Simulation summary

a-InGaO (In:Ga = 3:1), O atom (of a hydroxyl; neighbours Ga at 2.03 Å (which has 6 O), In at 2.29 Å (6 O), In at 2.32 Å (4 O); H at 0.966 Å; 0.97 Å from the defect) at interstitial H (charge -1; as a hydroxyl; nearest metals In at 2.6 Å, Ga at 2.6 Å, In at 2.8 Å, In at 2.8 Å and In at 3.1 Å) by r2SCAN (remark: such values missed their lab check; a learned potential made the glass; it may ionize in a larger cell; metals trap two of the electrons, and in HSE06 such forms are almost never as stable as charge +1; includes a lasting rearrangement of the glass) → ¹⁷O NMR quadrupolar coupling parameter C_Q -6.86 MHz, asymmetry parameter η of the electric field gradient tensor 0.22
hexagonal LaAuIn in P6̄2m by r2SCAN → lattice constant a 7.835 Å, cell length c 4.308 Å [experimental value: a = 7.727, c = 4.315 Å (diffraction)]
orthorhombic ZrNiSb in Pnma, crystal structure from r2SCAN, cell edges b, a, c in order of increasing length by HSE06 → ⟨vF⟩ 4.52 ×10⁵ m/s
CaF2-type NiSi₂, O interstitial, in the lowest-energy configuration along its migration path by PBEsol (remark: not checked against measurements) → P_min, lowest principal value of the elastic dipole tensor Pij (P > 0 for expansion) 3.7 eV, intermediate eigenvalue of the elastic dipole tensor (positive for lattice expansion) 9.3 eV, largest eigenvalue of the defect force-dipole tensor (positive when the defect expands the lattice) 20.9 eV
cubic NiAl in Pm3̄m, substitutional Mg impurity at the Al site by r2SCAN (remark: not checked against measurements) → solution energy of Mg relative to bulk Mg and bulk Al 1.06 eV
a single Cu adatom on Ta(110) with Ga in a quarter of its top layer by transition-state theory on r²SCAN+rVV10 (remark: not checked against measurements; a lower route may have been missed; the added element's arrangement is assumed) → jump rate per path along the easiest diffusion direction at 25 °C 1300 s⁻¹, jump rate per path along the easiest diffusion direction at 100 °C 100000 s⁻¹, jump rate per path along the easiest diffusion direction at 250 °C 1.5e+07 s⁻¹, jump rate per path along the easiest diffusion direction at 400 °C 2.3e+08 s⁻¹
clean monoclinic ZrO₂(1̄11) slab, F atom (bonded to 2 Zr of the surface) of reacted NF3 (split into NO (with O from the slab, with no bond to the surface) and 3 × F (on Zr)), adsorbed at a surface density of 0.75 × 10¹⁴ per cm² by HSE06 ΔSCF on r²SCAN+rVV10 geometries (remark: not checked against measurements; other products may be lower) → F 1s core-level shift (CLS) from the line of F bound to N in gas-phase NF₃ -4.74 eV
SiF4 adsorbed on 4H-SiC(0001), with one H on each top Si atom, coverage 1.02 per nm², intact by r²SCAN+rVV10 → energy cost of deforming the surface to its adsorbed geometry 0.00 eV, E(adsorbate in adsorbed geometry) − E(relaxed free adsorbate) 0.00 eV, adsorbate-surface interaction energy E_int at the adsorbed geometry -0.18 eV, nonlocal dispersion contribution to the adsorption energy -0.14 eV, change in zero-point energy upon adsorption 0.01 eV, top harmonic vibrational wavenumber of the adsorbate 1023 cm-1
cubic Cu in Fm3̄m, pair of substitutional tantalum (replacing copper) and interstitial hydrogen atoms, 108-site supercell, pair separation 1.98 Å, 4 common host neighbors, H coordinated by 5 Cu by r2SCAN → nearest H–Cu separation 1.75 Å
cubic Ir in Fm3̄m, kink in a close-packed, triangular-microfaceted step of type B bounding the (111) terrace, Ir atom with coordination number 8 (cutoff 3.25 Å) on the unreconstructed (9 11 5) vicinal surface, kink spacing 6.8 Å, terrace width 7.8 Å by PBEsol → displacement u⊥ from the bulk lattice site (normal to the vicinal plane, positive outwards) -0.10 Å, mean signed deviation of bond lengths from their bulk values -1.5 %, centroid of the occupied d-projected DOS with respect to EF -3.05 eV
P21/c HfO₂ with 6.25% of the cations replaced by La, charge-balanced by O vacancies at 1.56% site concentration, -3% biaxial strain relative to the polar phase's (111) plane, lowest-energy orientation for this phase, one Hf₃₀La₂O₆₃ SQS cell by r²SCAN+rVV10 → volume/cation 34.03 Å^3, σ∥ (mean in-plane stress, tensile positive) -7.9 GPa
*Mo((CH₃)₃CN)2 → *Mo((CH₃)₃CN) + *(CH₃)₃CN over Mo(110) by rev-vdW-DF2 (remark: this method missed its lab check; a ligand is bound by another atom than usual; the saddle is mainly another motion than the bond's breaking) → transition-state energy relative to the adsorbed reactant 0.50 eV
β-Si3N4(0001) with 6.0 OH and 6.0 NH per nm², reaction O-[C3H9Si]* + Hf(NMe2)4 → O-Hf(NMe2)3* + [C3H9Si]NMe2 (Hf(NMe2)4 = tetrakis(dimethylamido)hafnium) at a full inhibitor layer of (dimethylamino)trimethylsilane (bound by SiMe3(NMe2) + H* → SiC3H9* + C2H7N; 2.0 per nm²), 1.50 nm² cell, gas at 10 Pa by transition-state theory on optB88-vdW//r²SCAN+rVV10 (remark: not checked against measurements; from a constrained structure, not a true saddle; the slab has a lower form; with estimated vibrations) → base-10 logarithm of the unimolecular rate constant from the adsorbed state in s⁻¹ at 250 °C -10.4
elementary step SiCl₂F₂* + * → SiClF₂* + Cl* on Mo₃Si(110) with Si termination by RPBE//rev-vdW-DF2 (remark: DFT didn't follow the whole path) → transition-state energy relative to the gas-phase reactant 0.86 eV
amorphous HfO₂ with 6.7×10¹⁴ OH/cm², CF3C2H4SH adsorbed, in-plane cell area 1.19 nm² by HSE06-D3(BJ)//r²SCAN+rVV10 (remark: not checked against measurements; one patch of a glass that a learned potential made) → non-dissociative adsorption energy (negative if bound) -1.14 eV
bare Pnma-NiSi(010) (shortest cell edge along b), N atom (bonded to 2 N, and to Si of the surface) of intact adsorbed benzotriazole, adsorbed at a surface density of 0.89 × 10¹⁴ per cm² by r²SCAN+rVV10 (remark: the thin slab distorts; the surface is metastable, as it has a lower form) → shortest N-N bond distance 1.42 Å, largest bond length d(N–N) 1.48 Å, r(N_ads–Si_surf) 1.85 Å, vertical distance above the highest heavy atom of the adsorbate-free surface 1.5 Å
wurtzite AlN doped with 16.7% La on the cation sites, 0 GPa, Al₄₀La₈N₄₈ quasirandom supercell, single configuration by HSE06 (remark: not checked against measurements) → a 3.248 Å, cell length c 5.183 Å
loss of one Cl atom from adsorbed SiCl₂CH₃ to the Ru(0001) surface, leaving SiClCH₃* and Cl* by r²SCAN+rVV10//rev-vdW-DF2 (remark: not checked against measurements) → reaction energy at infinite separation of the adsorbed species -0.87 eV
a-InGaZnO₄, O atom (bonded to 2 In and 2 Ga at 1.98 to 2.22 Å), melt-quench model no. 4, without defects by r²SCAN with semicore states (remark: such values missed their lab check; a learned potential made the glass; the sign means little, as η is near 1) → ¹⁷O NMR quadrupolar coupling parameter C_Q 1.21 MHz
wurtzite Al₀.₇₅Sc₀.₂₅N doped with 2.08% Y on the cation sites, 0 GPa, Al₃₅Sc₁₂YN₄₈ quasirandom supercell, single configuration by r2SCAN → low-frequency dielectric constant for E ⊥ c, clamped cell 9.26, clamped static relative permittivity along the c axis 12.21
gas-phase reaction Ru(dmpd)2 + H2 → Ru(dmpd)H + Hdmpd, dmpd: 2,4-dimethylpentadienyl by transition-state theory on PBE0-D3(BJ) (remark: not checked against measurements; the saddle lies below the separated products; oxidative addition wasn't searched) → common logarithm of the pseudo-unimolecular rate constant in s⁻¹ at 200 °C with the co-reactant at 100 Pa -11.3, common logarithm of the pseudo-unimolecular rate constant in s⁻¹ at 300 °C with the co-reactant at 100 Pa -7.2, common logarithm of the pseudo-unimolecular rate constant in s⁻¹ at 400 °C with the co-reactant at 100 Pa -4.4
polar orthorhombic (Pca21) Hf₀.₅Zr₀.₅O₂ with Si on 6.25% of the cation sites, (001) film, -3% biaxial strain, one Hf₁₅Zr₁₅Si₂O₆₄ SQS by r²SCAN+rVV10 → ECN of O 3.1, mean bond length around O 2.067 Å
gas-phase reaction RhHBr2 → RhBr + HBr by PBE0-D3(BJ) (remark: a ground state's spin is unsure) → imaginary frequency of the transition state (absolute value) 99 cm-1, d(Rh-H) of the breaking bond in the transition state 1.988 Å, d(Rh-Br) of the breaking bond in the transition state 2.618 Å, r‡(Br···H), forming 1.521 Å
Si_2O≡Si dangling bond near the interface in Si(001)/SiO₂/HfO₂, 0.6 Å into the Si from interface 1, the upper (001) face of Si against SiO2, total charge 0, reaction: Si-H → bare Si + H on a nearby anion by RPBE + transition-state theory with a kT/h prefactor (remark: one path at one site in one model; the same calculation in HSE06 missed its lab check) → common logarithm of the forward rate coefficient in s⁻¹, with zero-point correction, at 125 °C -26.5, common logarithm of the forward rate coefficient in s⁻¹, with zero-point correction, at 400 °C -10.2
cubic Nb in Im3̄m, unsupported Ø 1.34 nm nanowire with [110] axial orientation, made, 36 atoms/cell by r2SCAN (remark: magnetic here, unlike the bulk, perhaps spuriously; functionals differ widely on its moments) → maximum magnetic moment per atomic site 0.49 μB, algebraically smallest magnetic moment on any atom (largest moment defined as positive) -0.10 μB, sum of local magnetic moments per 36-atom cell 3.28 μB
orthorhombic ZrVP in Pnma, crystal structure from r2SCAN, cell edges b, a, c in order of increasing length by HSE06 + Boltzmann transport with a constant mean free path (remark: not checked against measurements) → three-axis-averaged transverse orbital Δρ/ρ(0) at Bℓ = 100 T nm (ℓ the mean free path) 4.1 %, three-axis-averaged transverse orbital Δρ/ρ(0) at Bℓ = 1000 T nm (ℓ the mean free path) 120 %, orbital contribution to the longitudinal magnetoresistance at Bλ = 100 T nm, averaged over x, y and z 1.7 %, orbital contribution to the longitudinal magnetoresistance at Bλ = 1000 T nm, averaged over x, y and z 33 %
FeSi-type CoSi by rev-vdW-DF2 → formation energy per atom -0.58 eV/atom [experimental value: formation enthalpy = -100.4 kJ/mol (298 K)]
layered hexagonal GaN doped with 8.33 cat% La, held flat, in-plane lattice fixed to that of wurtzite (0001) at +3% biaxial strain, one Ga₄₄La₄N₄₈ special quasirandom structure by r²SCAN+rVV10 → average AIM (Bader) charge of Ga 1.67 e, average AIM (Bader) charge of La 1.84 e, average AIM (Bader) charge of N -1.69 e
amorphous SiO₂ with 4.1×10¹⁴ OH/cm², bis(ethylcyclopentadienyl)ruthenium adsorbed on a full inhibitor layer of CF3COOH (bound by CF3COOH + OH* → C2O2F3* + H2O; 3.4 per nm²), less one molecule per cell,, in-plane cell area 1.45 nm² by ωB97M-V//r²SCAN+rVV10 (remark: not checked against measurements; one patch of a glass that a learned potential made; the slab has a lower form) → non-dissociative adsorption energy (negative if bound) -0.94 eV
the first intermediate in the aqueous cleavage of the Si-Si bond of SiH2-SiH2 in the ring SiH2(SiH2)5 (a cluster model of amorphous silicon) by OH⁻, 3 further explicit waters, etchant at 1 mol/L, associative path; at this point: adduct by ωB97M-V/SMD//B3LYP-D4 → Wiberg bond index (WBI) for the Si-Si bond to the departing group 0.68, IAO partial charge of the central Si 0.58 e, IAO partial charge of the leaving silicon atom -0.01 e, Wiberg bond order of the new Si–O bond 0.42
fragmentation of surface-bound CH₃C(C)CH₂ into surface-bound CH₂CC and CH₃ on the (001) face of beta-Mo₂N terminated by molybdenum and nitrogen by r²SCAN+rVV10//rev-vdW-DF2 (remark: the same calculation in rev-vdW-DF2 missed its lab check) → transition-state energy relative to the adsorbed reactant 0.99 eV
gaseous MoClBr4⁺, singlet, cation of: tetrabromochloromolybdenum by r²SCAN-D4//ωB97X-D3(BJ) (remark: a ground state's spin is unsure) → electronic energy of the triplet state with respect to the singlet state 0.50 eV